Calculated properties

formula & space group & theory & result & measured \\
\hline
monoclinic Cu₃GeO₄ & Cm & vdW-DF-cx & density of states within about 0.2 eV of the Fermi level 0.826 states/eV per atom; largest spin moment on one atom 0.000 μB & - \\
tetragonal La₂CoO₄ & I4/mmm & DFT (PBEsol) & volume 12.8 Å³ per atom & La2CoO4 (Cmce): volume 13.50 Å³/atom (diffraction) \\
rhombohedral bismuth arsenide & R3m & PET-OMAD-S (machine-learned potential) & volume 27.4 Å³ per atom & - \\
monoclinic ordered Ge₀.₅Si₀.₅O₂ & C2 & DFT (PBEsol) & calculated band gap 4.36 eV & - \\